Computed values

Li2Ba2ZrS5 (space group C2/m), Pt_Li center, 1-in-6 replacement; LDA; computed maximum bandgap in the neighbourhood of the Fermi energy 0.660 eV; computed energy separation between the highest filled and lowest empty states 0.000 eV
UCu2P2O10 (space group C2/m), Se_O center (site 4 of 4), 1-in-20 replacement; HSE06 (remark: doubtful); computed maximum bandgap in the neighbourhood of the Fermi energy 1.937 eV
InClBr2 (space group P1), I_Cl center (site 2 of 2), 1-in-8 replacement; B1WC; computed maximum bandgap in the neighbourhood of the Fermi energy 3.494 eV; computed energy separation between the highest filled and lowest empty states 3.494 eV
CsMgInAs2 (space group C2/m); HSE06; computed maximum bandgap in the neighbourhood of the Fermi energy 1.341 eV; computed energy separation between the highest filled and lowest empty states 1.341 eV
hexagonal tungsten trioxide (space group P6/mmm), Ti_W center, with 16.7% titanium; DD-r2SCANH (remark: doubtful: the moment doesn't fit the electron count, so bands are partly filled on this k-mesh); computed maximum bandgap in the neighbourhood of the Fermi energy 1.345 eV; computed energy separation between the highest filled and lowest empty states 0.000 eV; total spin moment per cell 1 μB; largest on-site spin moment 0.211 μB; vs experimental value: WO3 (hexagonal, P6/mmm): optical gap = 3.17 eV (nanostructure, hydrothermal nanosheet film grown with 20% ethanol, UV-Vis Tauc plot)
In4Al3P6Sb (space group P1); HSE06; computed maximum bandgap in the neighbourhood of the Fermi energy 1.806 eV; computed energy separation between the highest filled and lowest empty states 1.806 eV
Cs4HgP2 (space group R-3m), neutral Hg_P center, cell size N_atoms = 28; r2SCAN+rVV10; computed maximum bandgap in the neighbourhood of the Fermi energy 0.529 eV; computed energy separation between the highest filled and lowest empty states 0.000 eV
SnSSe (space group C2); PBE0; computed maximum bandgap in the neighbourhood of the Fermi energy 3.131 eV; computed energy separation between the highest filled and lowest empty states 3.131 eV; vs experimental value: SnSSe (alloy, P-3m1): band gap = 1.59 eV (nanostructure, diffuse reflectance)
Cs2MgCdBi2 (space group P-4m2), neutral Cd_Mg center, cell size N_atoms = 24; HSE06; computed maximum bandgap in the neighbourhood of the Fermi energy 0.275 eV; computed energy separation between the highest filled and lowest empty states 0.275 eV
Ge3S2Se (space group P21/m); LDA; computed maximum bandgap in the neighbourhood of the Fermi energy 0.305 eV; computed energy separation between the highest filled and lowest empty states 0.305 eV
Bi2Se3O10 (space group C2/c), P_Se center (3-fold site), 1-in-6 replacement; HSE06; computed maximum bandgap in the neighbourhood of the Fermi energy 2.319 eV; computed energy separation between the highest filled and lowest empty states 2.319 eV; total spin moment per cell 1 μB; largest on-site spin moment 0.192 μB
TiSn3S7Se (space group R3m), neutral S interstitial, 24-atom cell; r²SCAN (remark: doubtful: the cell, or its vacuum, may be too small for this result); computed maximum bandgap in the neighbourhood of the Fermi energy 0.461 eV; computed energy separation between the highest filled and lowest empty states 0.461 eV
Ga4NPAs2 (space group P-4m2), neutral N-on-P antisite, 32-atom cell; HISS; computed maximum bandgap in the neighbourhood of the Fermi energy 0.644 eV; computed energy separation between the highest filled and lowest empty states 0.644 eV
Y3ScO6 (space group R-3), Hf_Y center, 1-in-12 replacement; B3LYP; computed maximum bandgap in the neighbourhood of the Fermi energy 4.620 eV; computed energy separation between the highest filled and lowest empty states 1.461 eV; total spin moment per cell 1 μB; largest on-site spin moment 0.206 μB
ordered Cd0.75Zn0.25Se (space group P-43m); PBEsol; computed maximum bandgap in the neighbourhood of the Fermi energy 0.628 eV; computed energy separation between the highest filled and lowest empty states 0.628 eV
SrPb3S4 (space group Cmmm), P_S center (next to 5 Pb and 1 Sr), 1-in-16 replacement; HSE06; computed maximum bandgap in the neighbourhood of the Fermi energy 1.093 eV; computed energy separation between the highest filled and lowest empty states 0.000 eV